Computed values

[HSE06@PBE] Hf2ZrS4Te2 (space group C2/m): calculated smallest valence-to-conduction band gap at the same k-point = 1.584 eV
[PBE0@PBE] indium(II) sulfide (space group P6_3/mmc), free-standing 2D crystal, number of layers: 3: calculated smallest valence-to-conduction band gap at the same k-point = 2.579 eV; vs measured: bulk InS (Pnnm): smallest direct gap = 2.44 eV (single crystal, 300 K, optical measurements)
[LAK] NaBiO2 (space group C2/c): calculated smallest valence-to-conduction band gap at the same k-point = 1.636 eV
[revPBE+D3(BJ)] BiSbBr6 (space group C2), free-standing 2D crystal, number of layers: 2: calculated smallest valence-to-conduction band gap at the same k-point = 2.529 eV
[DFT-LDA] BiSb5Se2Te7 (space group Cm) (remark: doubtful: the gap is so narrow that the bands may be crossed or inverted): calculated smallest valence-to-conduction band gap at the same k-point = 0.170 eV
[optB88-vdW] ordered GeS0.5Te0.5 (space group Cm): calculated smallest valence-to-conduction band gap at the same k-point = 0.774 eV
[HSE06@PBE] WTeSe (space group C2/m), free-standing 2D crystal, number of layers: 2: calculated smallest valence-to-conduction band gap at the same k-point = 1.529 eV
[GGA-PBE] reidite (ZrSiO4) (space group I41/a): calculated smallest valence-to-conduction band gap at the same k-point = 4.261 eV
[GGA-PBEsol] ordered CdSe0.4Te0.6 (space group I-4m2), (100) face, 4.5 Å slab: calculated smallest valence-to-conduction band gap at the same k-point = 1.746 eV
[HSEsol] PbSiCS (space group R3m): calculated smallest valence-to-conduction band gap at the same k-point = 1.071 eV
[PBE0@PBE] MgZnO2 (space group P4/mmm), (110) surface, 6.4 Å film: calculated smallest valence-to-conduction band gap at the same k-point = 4.713 eV; vs measured: MgZnO2 (alloy, P63mc): band gap = 4.5 eV (film)
[r²SCAN] AlBiO3 (space group R-3), (11-20) face, 5.0 Å slab: calculated smallest valence-to-conduction band gap at the same k-point = 3.279 eV
[GGA-PBEsol] ordered Sn0.5Ge0.5O2 (space group P2_12_12): calculated smallest valence-to-conduction band gap at the same k-point = 0.989 eV
[GGA-PBEsol] CuGaSSe (space group P3m1), (11-20) surface, 5.8 Å film: calculated smallest valence-to-conduction band gap at the same k-point = 0.695 eV; vs measured: bulk CuGaSSe (I-42d): optical gap = 1.92 eV (absorption)
[DFT-LDA] 3R-MoTe2 (space group R3m): calculated smallest valence-to-conduction band gap at the same k-point = 1.003 eV; vs measured: MoTe2 (P63/mmc): smallest direct gap = 1.06 eV (roughly, as the A exciton's energy, at an unstated temperature, by spectroscopic ellipsometry, on exfoliated multilayer flakes)
[PBE0@PBE] NaGaSe2 (space group I4/mcm), (101) face, 9.9 Å slab: calculated smallest valence-to-conduction band gap at the same k-point = 3.601 eV